PET-OMAD-S (machine-learned potential) predicts that GeMo3 [P4/mmm, tetragonal] has a volume per atom of 14.9 A^3/atom.

PET-MAD-S 1.6 (machine-learned potential) gives AsGe2Ti3Zr3 [P-62m, hexagonal] (+1% (0001) biaxial strain) a volume per atom of 18.3 A^3/atom.

r2SCAN+D3(BJ) gives InGa3Te2S2 [P3m1] (at 3 GPa) a volume per atom of 24.8 A^3/atom.

r2SCAN meta-GGA gives ordered In0.5Al0.5Sb [P3m1, trigonal] (+3% (11-20) biaxial strain) a volume per atom of 33.7 A^3/atom.

DFT-LDA gives ordered Ga0.5Al0.5P [P3m1, trigonal] a volume per atom of 20.1 A^3/atom.

PET-OMAD-S (machine-learned potential) gives H2La2SSe [P-3m1, trigonal] a volume per atom of 18.2 A^3/atom.

PET-OMAD-S (machine-learned potential) gives tetragonal HfO2 (under 5 GPa) a volume per atom of 10.6 A^3/atom. When HfO2 (P21/c) at ambient pressure is measured, the volume is 11.53 Å³/atom (diffraction).

DFT (PBEsol) gives O4SbSc [Cmmm, orthorhombic] (-0.8% [010] uniaxial strain) a volume per atom of 11.8 A^3/atom.

DFT (PBEsol) gives Br6PRb [C2/m, monoclinic] a volume per atom of 33.6 A^3/atom.

HSE06 hybrid DFT gives MnPb [P2_13, cubic] a volume per atom of 23.8 A^3/atom.

PET-MAD-S 1.6 (machine-learned potential) predicts that AlInTe4Zn [I-4, tetragonal] has a volume per atom of 32.8 A^3/atom.

vdW-DF-cx gives AuBrCs2 [Fm-3m, cubic] a volume per atom of 35.9 A^3/atom.

N12 predicts that Al2As3B [P3m1, trigonal] has a volume per atom of 19.3 A^3/atom.

optB88-vdW predicts that Al2GeLaZn [Fmm2, orthorhombic] has a volume per atom of 20.6 A^3/atom.

r2SCAN meta-GGA gives CsIO6Sn [P312, trigonal] a volume per atom of 18.5 A^3/atom.

r2SCAN+rVV10 predicts that HfTaCu [P4/mmm] has a volume per atom of 17.2 A^3/atom.

r2SCAN meta-GGA predicts that LaMgNS [R3m, rhombohedral] has a volume per atom of 18.3 A^3/atom.

DFT (PBEsol) predicts that ordered InP0.8Sb0.2 [I-4, tetragonal] has a volume per atom of 27.0 A^3/atom.

PET-OMat-S (machine-learned potential) gives L10 CoFe [P4/mmm] a volume per atom of 10.2 A^3/atom. In the lab, CoFe (Pm-3m) shows a volume of 11.66 Å³/atom (diffraction).

MS-B86bl gives wurtzite CdSe a volume per atom of 29.5 A^3/atom. In experiments on it, the volume is 28.05 Å³/atom (diffraction).

HSE06 hybrid DFT gives Cd2GeTe4 [I-4, tetragonal] a volume per atom of 33.8 A^3/atom.

DFT-LDA gives AlNiRuTi [F-43m, cubic] a volume per atom of 12.7 A^3/atom.

PET-OMAD-S (machine-learned potential) gives Hf2ZrRh [P4/mmm] a volume per atom of 19.2 A^3/atom.

DFT-LDA gives half-Heusler AsIrTi [F-43m, cubic] (-1% (001) biaxial strain) a volume per atom of 16.4 A^3/atom.